{"formula": "intermetallic Nb3ZnPt4", "sg": "I4/mmm", "xc": "HSE06", "E_form [eV per atom]": -0.62}
{"formula": "ordered Ca0.25Sr0.75S", "sg": "P4/mmm", "xc": "r²SCAN", "cell length a [Å]": 4.222, "cell length c [Å]": 11.91, "density ρ [g/cm^3]": 3.373, "mean nearest-neighbour distance [Å]": 2.933, "distance from strontium to the closest atom in its first coordination shell [Å]": 2.933, "maximum distance from Sr to its first-shell neighbors [Å]": 3.058}
{"formula": "ordered Be2Zr0.5Ti0.5", "sg": "Immm", "case": "+1% biaxial strain in the (001) plane", "xc": "AM05", "calculated energy gap [eV]": 0.00}
{"formula": "titanium molybdenum aluminum carbide Ti6MoAlC4", "sg": "P-6m2", "xc": "r²SCAN", "E_form [eV per atom]": -0.79}
{"formula": "AlAsO4", "sg": "P21", "xc": "HISS+SOC", "volume [Å^3/atom]": 17.1, "experiment": "AlAsO4 (P3121): volume = 13.61 Å³/atom (173 K, diffraction)"}
{"formula": "intermetallic Pd4Al3", "sg": "Immm", "xc": "TM", "E_form [eV per atom]": -0.69}
{"formula": "intermetallic CuAg2Sn", "sg": "I4/mmm", "xc": "PET-MAD-S 1.6 (machine-learned potential)", "C11 [GPa]": 98.32, "C12 [GPa]": 109.9, "C13 [GPa]": 65.29, "C33 [GPa]": 118.8, "C44 [GPa]": 13.38}
{"formula": "Ca3Pt4Zn", "sg": "I4/mmm", "xc": "LDA", "remark": "doubtful: it includes the strain energy of another functional's geometry", "E_form [eV per atom]": -0.68}
{"formula": "AcHgO6I", "sg": "P312", "xc": "DD-RSH-CAM", "calculated energy gap [eV]": 4.70}
{"formula": "Al3BP3Sb", "sg": "P3m1", "case": "at 6 GPa", "xc": "LDA", "volume [Å^3/atom]": 18.4}
{"formula": "InAl2P3", "sg": "P3m1", "xc": "HSE06", "calculated energy gap [eV]": 1.97}
{"formula": "Ba2SeTe", "sg": "P4/mmm", "xc": "PBEsol", "lowest zone-center optical phonon frequency (negative if imaginary) [1/cm]": 44.71, "mean high-frequency relative permittivity": 5.962, "static refractive index n(0) averaged over directions": 2.442}
{"formula": "scandium aluminum nitride Sc2AlN3", "sg": "P-3m1", "xc": "PBEsol on HSE06 bands + spin-orbit coupling", "one-third of the trace of the electron mobility tensor at 300 K [cm²/Vs]": 665.3, "μe,ab (300 K) [cm²/Vs]": 672.7, "μn (∥ c, T = 300 K) [cm²/Vs]": 650.6, "electron mobility μn (avg. in strained plane, T = 300 K) [cm²/Vs]": 672.7, "out-of-plane component of the electron mobility μn under in-plane strain (300 K) [cm²/Vs]": 650.6, "directionally averaged hole mobility at 300 K [cm²/Vs]": 444.6}
{"formula": "Hf3SiO8", "sg": "I-42m", "xc": "HSE06+BSE", "binding energy of the lowest Q = 0 exciton [eV]": 0.810, "excitation energy of the lowest-lying bright excitonic state [eV]": 6.035, "n at 589 nm including e–h interaction": 2.123}
{"formula": "MgB2GeO6", "sg": "R-3", "xc": "r²SCAN", "remark": "without LO-TO splitting", "maximum zone-center phonon frequency (no LO-TO splitting) [1/cm]": 1237}
{"formula": "barium ruthenium iron oxide BaRuFeO6", "sg": "P312", "xc": "PBEsol", "remark": "doubtful; without LO-TO splitting", "maximum zone-center phonon frequency (no LO-TO splitting) [1/cm]": 658}